We ran PBEsol+U+SOC on CaPd₂Pt₂Ag in Imm2 and found that its electronic DOS in a window of about ±0.2 eV centered on the Fermi energy is 0.574 states/eV per atom.
In the lab, ZrS3 (P21/m) shows a highest zone-centre phonon of 529 cm⁻¹ (298 K, Ag mode, Raman). We ran rev-vdW-DF2 on ZrS₃ in P2₁/m (remark: without LO-TO splitting) and found that its highest optical phonon frequency at Γ is 503 cm^-1.
In experiments on CdS (F-43m), the highest zone-centre phonon is 246 cm⁻¹ (film, 4.1 nm, 100 K, in situ resonant Raman). When CdS in P63mc (at 1.5 GPa) is calculated with PBEsol (remark: without LO-TO splitting), the highest optical phonon frequency at Γ is 306 cm^-1.
We ran PBEsol on YTlGeI₆ in P312 and found that its bulk modulus B is 15 GPa.
When MgIr₂Ga in P4/mmm ((100) biaxial strain, ε = +1.5%) is calculated with r2SCAN, the electronic DOS in a window of about ±0.2 eV centered on the Fermi energy is 0.258 states/eV per atom, the average Fermi velocity is 9.347 10⁵ m/s, the energy relative to the unstrained structure is 7.161 meV atom⁻¹ and the average of the two in-plane principal stresses (tension taken as positive) is 5.332 GPa.
When MgHgZn₃S₅ in R3m is calculated with r2SCAN, the calculated minimum vertical band gap is 1.401 eV.
When TiIrRhAl in I-4m2 is calculated with PET-OMat-S (machine-learned potential), the E_f is -1.00 eV/atom.
When PbFe₂S₄ in I4/m is calculated with PBEsol (remark: doubtful: the gap is so narrow that the bands may be inverted), the hole conductivity effective mass (directional harmonic mean) is 0.627 m₀.
We ran MS-B86bl on ordered AlAs₀.₇₅Sb₀.₂₅ in P-4m2 and found that its cell volume per atom is 25.0 Å³/atom.
We ran LDA on Al₃B₂Sb₅ in R3m and found that its E_f is 0.27 eV/atom.
Experimentally, Rb2SnCl6 (Fm-3m) has a = 10.02 Å (single crystal, 105 K, single-crystal X-ray diffraction). When vacancy-ordered double perovskite Rb₂SnCl₆ is calculated with r2SCAN, the unit-cell parameter a is 10.18 Å, the density is 3.163 g/cc, the average nearest-neighbour interatomic distance is 2.704 Å, the shortest Sn–neighbor distance in the first coordination shell is 2.448 Å and the distance from tin to the furthest atom in its first coordination sphere is 2.448 Å.
We ran SevenNet-0 (machine-learned potential) on SnSi₅P₆ in Cm (remark: doubtful: it includes the strain energy of another functional's geometry) and found that its E_f is -0.11 eV/atom.
In experiments on ZnGeN2 (Pna21), the band gap is 3.2 eV. When ZnGeN₂ in R3m is calculated with PBEsol0, the calculated minimum vertical band gap is 1.189 eV.
When Pd₅Hf in Cmmm is calculated with HSE06, the calculated electronic band gap is 0.00 eV.
When Ta₃TiW₄ in Cmmm is calculated with OFR2 (remark: doubtful: it includes the strain energy of another functional's geometry), the E_f is -0.05 eV/atom.
When ordered W₀.₅Mo₀.₅ in Fd-3m is calculated with AM05, the E_f is -0.01 eV/atom.
When Ir2Ni in P-3m1 is calculated with MACE-MPA-0 (machine-learned potential), the cell volume per atom is 13.5 Å³/atom.
As measured, BN (hexagonal layered, P63/mmc) has a smallest direct gap of 6.36 eV (film, 300 K, photocurrent excitation spectroscopy). When BN in P-6m2 is calculated with QSGW, the calculated minimum vertical band gap is 7.308 eV.
We ran r2SCAN on Na2GeSeTe in P21/m and found that its lowest zone-centre optic mode frequency (negative when imaginary) is 35.84 cm^-1.
We ran PBEsol on CsICl2 in R-3m and found that its static relative permittivity is 9.0.
We ran SevenNet-l3i5 (machine-learned potential) on SrIrF6 in R-3 and found that its bulk modulus B is 11 GPa.
When Ag₄Ge₂Te₅S in Cm is calculated with r2SCAN, the Γ-point frequency of the computational cell's topmost phonon branch is 284.4 cm^-1 and the mixing enthalpy with respect to Cmc21 Ag₂GeS₃ and Cmc21 Ag₂GeTe₃ is 21.61 meV atom⁻¹.
In experiments on HgSe (F-43m), the volume is 28.07 Å³/atom (diffraction). When HgSe in C2 is calculated with SCAN+rVV10, the cell volume per atom is 27.0 Å³/atom.
When VF5 in P4/n (at 6 GPa) is calculated with rVV10 (remark: without LO-TO splitting), the highest optical phonon frequency at Γ is 749 cm^-1.